First-principles data

- 4H-zinc sulphide, Al(Zn) center (site 2 of 2), +1.6% (0001) epitaxial strain, dopant fraction 1/16: DFT-LDA theoretical largest energy gap near the Fermi level 1.847 eV, theoretical HOMO-LUMO gap 0.000 eV; vs expt.: undoped ZnS (4H, P63mc): band gap 3.85 eV
- gallium telluride (GaTe), nanosheet: GGA-PBEsol CBM depth below vacuum 3.96 eV
- Y2ScInN4 (R-3m), (11-20) surface, 8.3 Å film: DFT-LDA ionization potential 3.65 eV
- Ga₂Al₄SbPAs₄ (C222, no. 21): GGA-PBE (remark: doubtful) mean high-frequency relative permittivity 11.38, isotropically averaged refractive index n(λ → ∞) 3.373
- cesium nickel chloride (CsNiCl₃) (P6₃/mmc, no. 194), (112̄0)-oriented surface, thickness t = 14.2 Å: GGA-PBEsol CBM depth below vacuum 4.70 eV
- GaAl₆P₇ (Cm, no. 8), V(P)× center (site 3 of 7), 42 atoms per supercell: PBEsol+D3 (remark: doubtful: the moment doesn't fit the electron count, so bands are partly filled on this k-mesh) M_tot per cell 0.667 μB, highest spin magnetic moment among all atomic sites 0.042 μB
- ScMo₂Ga₄(101) surface (I4/mmm, no. 139), thickness t = 4.1 Å: GGA-PBEsol density of states within about 0.2 eV of the Fermi energy 0.682 states/eV per atom
- Na₄OBr₂(001) surface (I4/mmm, no. 139), thickness t = 7.3 Å: GGA-PBE (remark: doubtful: it includes the strain energy of another functional's geometry) surface formation energy 0.12 J/m^2
- spinel cadmium aluminate (Fd3̄m, no. 227): DFT-LDA E_form -2.96 eV atom⁻¹; vs expt.: formation enthalpy -1917 kJ/mol (298 K, Kubaschewski's thermochemical tables)
- Sb₃Al₃P₂As₄ (Cm, no. 8): MACE-MPA-0 (machine-learned potential) K_0 54 GPa
- FeCo2Pd2 (C2/m), (001) surface, 10.4 Å film: GGA-PBEsol surface formation energy 2.19 J/m^2
- PbI2 (P63mc), sheet, 4 layers: RPBE+D3 ionization potential 5.83 eV
- aluminium vanadate (AlVO₄) (I4̄m2, no. 119), (100)-oriented surface, thickness t = 7.4 Å: PET-OMat-S (machine-learned potential) surface formation energy 0.27 J/m^2
- MnFeGe2 (P21): GGA-PBE magnetic moment 0.76 Bohr magnetons per atom
- ordered Ga₀.₅Al₀.₅N(112̄0) surface (P3m1, no. 156), thickness t = 4.7 Å: GGA-PBEsol ionization potential 5.52 eV
- LiIr₃(100) surface (Imm2, no. 44), thickness t = 4.0 Å: optB88-vdW E_vac − E_F 4.16 eV
- phosphorus triiodide (PI₃) (R3̄, no. 148): LDA (VWN) harmonic average of the effective mass of holes over crystal directions 1.378 m0
- HfZr₂VSe₈ (C2/m, no. 12), nanosheet, 1L: PBE+D3(BJ) E_form -1.02 eV atom⁻¹
- MnP (Pnma), (100) surface, 10.3 Å film: GGA-PBEsol mean nearest-neighbour (NN) spacing 2.254 angstrom, vertical distance between the film's topmost and bottommost nuclei 9.531 angstrom, shortest interatomic distance d_min 2.242 angstrom
- ordered Si₀.₅Ge₀.₂₅Sn₀.₂₅ (P3m1, no. 156), Ga(Si) center (next to 3 Si and 1 Sn), doped with 25% gallium: GGA-PBEsol density of states within about 0.4 eV of the Fermi energy 0.226 states/eV per atom
- Li2Ca (Fd-3m), neutral Li vacancy, 24-atom cell: DFT-LDA density of states within about 0.4 eV of the Fermi energy 0.784 states/eV per atom
- Nb3MoCN2 (I4mm), (100) surface, 10.9 Å film: r²SCAN mean nearest-neighbour (NN) spacing 2.111 angstrom, vertical distance between the film's topmost and bottommost nuclei 9.222 angstrom, shortest interatomic distance d_min 2.026 angstrom
- Sc₃Cd₂AgSn₃ (Amm2, no. 38): SevenNet-0 (machine-learned potential) K_0 67 GPa
- gallium phosphide (GaP), (110)-oriented slab, thickness ≈ 10 Å: PBE0@PBE CBM depth below vacuum 3.87 eV
- Al2NP (P3m1), (11-20) surface, 8.7 Å film: GGA-PBE ionization potential 5.07 eV
- hexagonal diamond (carbon), (101̄1)-oriented surface, H-capped slab of thickness 8.7 Å: PET-OMAD-S (machine-learned potential) surface energy referenced to the bulk and molecular H₂ -0.997 J/m^2
- 2H-MoTe2 (P63/mmc), sheet, 2 layers: r²SCAN+rVV10 CBM depth below vacuum 3.92 eV; vs expt.: MoTe2 (P63/mmc): electron affinity 4.14 eV (film, 5.6 nm, UPS valence edge combined with the Tauc gap)
- As₂Sb₂SeTeS₄, nanosheet: GGA-PBEsol E_form -0.12 eV atom⁻¹
- ReSTe (I4̄m2, no. 119): HSEsol theoretical largest energy gap near the Fermi level 0.503 eV, theoretical HOMO-LUMO gap 0.503 eV
- Ni3PtSi4 (Pm), Co substituting for Ni (site 2 of 3), 1 in 12: r²SCAN a-axis length 5.213 angstrom, unit-cell parameter b 3.409 angstrom, unit-cell parameter c 5.710 angstrom, average distance from the dopant site to its 10 nearest neighbors 2.467 angstrom, relative change in volume per atom -0.299 %
- TaMoGe₂Si₂, (100)-oriented slab, around 8 Å in thickness, indices relative to the ordered structure's axes, outermost Ge exchanged for Ti: SCAN density of states within about 0.2 eV of the Fermi energy 0.604 states/eV per atom
- Si₂CGe (Pmn2₁, no. 31): GGA-PBEsol volume 14.8 Å^3/atom